Computed values

NbMoCN in P3m1 / r2SCAN / resistivity at 300 K 22.0 μΩ cm
AgGa in P-6m2 / PBE+D3 / mean Fermi velocity 11.68 10⁵ m/s
rutile IrO₂, +2.4% biaxial strain in the (001) plane / PBEsol / density of states within about 0.2 eV of the Fermi level 0.504 states/eV per atom / Drude plasma energy (mean over directions) 3.817 eV / Drude plasma energy (in the basal plane) 4.159 eV / Drude plasma energy (along c) 3.020 eV / resistivity times mean free path, ρλ (mean over directions) 12.13 10⁻¹⁶ Ω m² / resistivity times mean free path, ρλ (in the basal plane) 10.65 10⁻¹⁶ Ω m²
PbAs2O6 in P-31m / r2SCAN / volume 12.7 Å³ per atom
fluorite-type SrCl2 in Fm-3m, at 4.5 GPa / PET-OMat-S (machine-learned potential) / volume 26.2 Å³ per atom [observed: SrCl2 (Fm-3m) at ambient pressure: volume = 28.23 Å³/atom (diffraction)]
cubic Li₃Sb / PBE+SOC / mean electron mass 0.35 electron masses
KYTe₂ in R-3m / LDA / volume 32.8 Å³ per atom
cubic Laves phase LaAl2 in Fd-3m / PBEsol / resistivity at 300 K 51.1 μΩ cm
SiGe in P-6m2, +3.6% biaxial strain in the (0001) plane / PBE0 (remark: doubtful: the step to a band edge, which was taken from another method's bands, may not hold here) / theoretical smallest direct gap 1.174 eV
Ga2AlN3 in P3m1, +3% biaxial strain in the (0001) plane, other dimensions held / PBEsol / mean electron mass 0.17 electron masses
half-Heusler LiAlSi / PBEsol (remark: without LO-TO splitting) / top optical phonon 372 cm⁻¹
LiBGeSe4 in I-4 / PBEsol / mean electron mass 0.66 electron masses
MgZn2O3 in I-4m2 / PBEsol / theoretical smallest direct gap 1.372 eV [observed: MgZn2O3 (alloy, P63mc): band gap = 3.99 eV (film, optical transmission)]
famatinite (Cu₃SbS₄), at 4 GPa / r2SCAN / density of states within about 0.2 eV of the Fermi level 0.105 states/eV per atom
B2 CuZn, +2% biaxial strain in the (111) plane / PBEsol (remark: without LO-TO splitting) / top optical phonon 218 cm⁻¹
O3-NaScO₂ / PBEsol (remark: doubtful) / lowest optical phonon at the zone centre (negative if imaginary) 177.6 cm⁻¹ / mean lattice thermal conductivity at 300 K 11.84 W/(m K) / lattice thermal conductivity across the c axis at 300 K 14.51 W/(m K) / lattice thermal conductivity along the c axis at 300 K 6.492 W/(m K) / mean lattice thermal conductivity at 300 K with a single isotope of each element 11.84 W/(m K)